Simulation summary

When ReRh2 in Cmcm ((010) plane strained biaxially by -2%) is calculated with SevenNet-0 (machine-learned potential), the atomic volume is 14.3 Å³ per atom.
In the lab, InCuS2 (I-42d) shows a volume of 21.20 Å³/atom (diffraction). We ran HSE06 on CuAu-type InCuS2 and found that its atomic volume is 21.5 Å³ per atom.
We ran LDA on ordered GeS0.2Se0.6Te0.2 in R3m ((0001) plane strained biaxially by -1%) (remark: doubtful: it relaxed to a cell whose proportions differ from the given one's by over 8%) and found that its atomic volume is 22.0 Å³ per atom.
We ran GGA-PBEsol on V2MoCu in Fm-3m and found that its atomic volume is 13.2 Å³ per atom.
We ran GGA-PBEsol on Pb3Se2Te in C2/c and found that its atomic volume is 30.1 Å³ per atom.
We ran r²SCAN on NbW in Cmmm (at 7.5 GPa) and found that its atomic volume is 16.3 Å³ per atom.
When cubic perovskite BaCrO3 in Pm-3m is calculated with GGA-PBEsol (remark: not the ground state), the atomic volume is 11.7 Å³ per atom.
When BeCd4Se3Te2 in Imm2 (at 3 GPa) is calculated with PET-OMat-S (machine-learned potential), the atomic volume is 27.8 Å³ per atom.
We ran GGA-PBEsol on ScInS2 in P63/mmc and found that its atomic volume is 21.4 Å³ per atom.
We ran HSE06 on La2Ni4AsPN2 in Amm2 and found that its atomic volume is 14.0 Å³ per atom.
We ran HSE12s on YTiCu2 in P4/mmm (remark: doubtful) and found that its atomic volume is 18.2 Å³ per atom.
Experimentally, unstrained PbO2 (P42/mnm) has a volume of 13.88 Å³/atom (diffraction). When beta-PbO2 ((100) plane strained biaxially by +2.4%) is calculated with HSE12s, the atomic volume is 13.7 Å³ per atom.
When ordered K0.25Rb0.75SrBi in I4mm is calculated with optPBE-vdW, the atomic volume is 47.5 Å³ per atom.
When Cs2ThBr2I4 in C2/m is calculated with PET-MAD-S 1.6 (machine-learned potential), the atomic volume is 45.9 Å³ per atom.
When Sc4ZrO4 in I4/m is calculated with r²SCAN, the atomic volume is 12.5 Å³ per atom.
We ran r²SCAN on Mn3CuN in P-4m2 and found that its atomic volume is 12.1 Å³ per atom.
We ran r²SCAN on BaSWO6 in P3 and found that its atomic volume is 15.7 Å³ per atom.
We ran r²SCAN+SOC on TiW2Nb3C3 in R3 and found that its atomic volume is 13.3 Å³ per atom.
Measurements on CdAs2O6 (P-31m) find a volume of 10.91 Å³/atom (293 K, diffraction). When CdAs2O6 in P-31m is calculated with PET-OMat-S (machine-learned potential), the atomic volume is 11.6 Å³ per atom.
We ran PET-OMat-S+D3(BJ) (machine-learned potential) on ordered AlAs0.2Sb0.8 in I-4 (at p = 1 GPa) and found that its atomic volume is 27.3 Å³ per atom.
We ran r²SCAN+rVV10 on WZrS2Se2 in P3m1 ((0001) plane strained biaxially by +1.6%) and found that its atomic volume is 22.1 Å³ per atom.
We ran HSE06 on MgLaAg2 in R-3m and found that its atomic volume is 24.4 Å³ per atom.
When MgCd2S2Se in Imm2 is calculated with LDA, the atomic volume is 24.8 Å³ per atom.
In experiments on Bi2Ti4O11 (C2/m), the volume is 12.24 Å³/atom (diffraction). When β-Bi2Ti4O11 is calculated with r²SCAN, the atomic volume is 12.2 Å³ per atom.
We ran r²SCAN on Rb2CdF2I2 in I4/mmm and found that its atomic volume is 28.8 Å³ per atom.
When RhCuAg3 in Cm is calculated with r²SCAN, the atomic volume is 15.4 Å³ per atom.
When TiNi2Pb in Fm-3m is calculated with GGA-PBEsol, the atomic volume is 14.4 Å³ per atom.
When Al4Sb3As in R-3m is calculated with PET-MAD-S 1.6 (machine-learned potential), the atomic volume is 22.2 Å³ per atom.
We ran optPBE-vdW on Hf3Ti2In in Cmmm and found that its atomic volume is 20.6 Å³ per atom.
When PbTi2SnO6 in Amm2 is calculated with GGA-PBEsol, the atomic volume is 13.0 Å³ per atom.
When Ir2CuZn in P4mm is calculated with HSE06, the atomic volume is 13.6 Å³ per atom.
We ran r²SCAN on Ta2WC2Si in I4mm and found that its atomic volume is 13.4 Å³ per atom.